Computed values

* TiCr2 (Fd-3m), -1.5% biaxial strain in the (001) plane: r2SCAN density of states within about 0.2 eV of the Fermi level 0.482 states/eV per atom, energy relative to the unstrained cell 5.695 meV/atom, mean in-plane stress, positive in tension -4.659 GPa
* GaNbO4 (P2/c): HSE06+BSE binding energy of the lowest direct exciton 0.636 eV, energy of the lowest bright exciton 4.247 eV, refractive index at 589 nm with excitons 2.301
* Ta3Pd2 (I4/mmm), +2% biaxial strain in the (001) plane: LDA (remark: doubtful) energy relative to the unstrained cell 12.02 meV/atom
* Zr3CN2 (Immm): BEEF-vdW computed band gap 0.0 eV
* fluorite-type PtSn2: HSE06 (remark: doubtful) density of states within about 0.4 eV of the Fermi level 0.365 states/eV per atom
* In7AlN4P4 (P3m1): PET-OMat-S (machine-learned potential) shear modulus (Hill average) 27.15 GPa, Young's modulus (Hill average) 73.07 GPa, elastic constant C11 105.4 GPa, elastic constant C12 64.92 GPa, elastic constant C13 55.11 GPa, elastic constant C33 153.7 GPa
* KRbAg2O4 (Amm2), at 7.5 GPa: r2SCAN computed smallest direct gap 1.508 eV
* MgZrIrIn (F-43m), +3% uniaxial strain along [110]: PET-OMat-S (machine-learned potential) energy relative to the unstrained cell 6.943 meV/atom, uniaxial stress, positive in tension 4.090 GPa
* zinc monoxide (F-43m), -1.6% biaxial strain in the (110) plane: MACE-MPA-0 (machine-learned potential) energy relative to the unstrained cell 4.141 meV/atom, mean in-plane stress, positive in tension -3.345 GPa
* HgCu (P-6m2): PBEsol density of states within about 0.2 eV of the Fermi level 0.308 states/eV per atom, shear modulus (Hill average) 27.04 GPa, Young's modulus (Hill average) 74.62 GPa, elastic constant C11 113.6 GPa, elastic constant C12 83.93 GPa, elastic constant C13 102.4 GPa
* yttrium monoaluminate (Imma), -1% uniaxial strain along [100]: SCAN+rVV10 computed smallest direct gap 4.939 eV
* NbMoN (P4/nmm), +1% biaxial strain in the (001) plane: HSE06 computed band gap 0.0 eV
* ScAgCuSn (F-43m): BEEF-vdW computed band gap 0.0 eV
* BaPtZn2Si (I4mm): r2SCAN resistivity from phonons at 300 K (in the basal plane) 30.47 μΩ cm, resistivity from phonons at 300 K (along c) 18.00 μΩ cm, electron-phonon coupling constant λ 0.420, electrons' mean free path at 300 K 8.586 nm
* AlBiO3 (C2/m), +2% biaxial strain in the (001) plane, other dimensions held: SevenNet-0 (machine-learned potential) lowest optical phonon at the zone centre (negative if imaginary) 62.70 cm⁻¹
* A15 V3Al: r2SCAN (remark: doubtful) volume 14 Å³ per atom
* V5Al (Cmmm): PBEsol bulk modulus 179 GPa
* SrMg2F6 (P-31m): LDA energy of formation -3.9 eV per atom
* Zn2Cd3SeS4 (Cm): r2SCAN hole mass (harmonic mean over directions) 0.366 m_e
* ZrMo2O8 (C2/c), -1.6% uniaxial strain along [010]: PET-OMat-S (machine-learned potential) volume 13 Å³ per atom [measured: unstrained ZrMo2O8 (C2/c): volume = 13.00 Å³/atom (diffraction)]
* BaAu2SiSe2Te2 (C2): PET-OMat-S (machine-learned potential) volume 32 Å³ per atom
* LiHgBiF6 (P3): SevenNet-l3i5 (machine-learned potential) energy of formation -2.2 eV per atom
* Ba3SSe2 (Immm), on the lattice of Sr3SSe2: TM computed band gap 1.6 eV
* Ta7Mo (Cmmm), -0.8% biaxial strain in the (010) plane: EAM (force field) lowest optical phonon at the zone centre (negative if imaginary) 84.22 cm⁻¹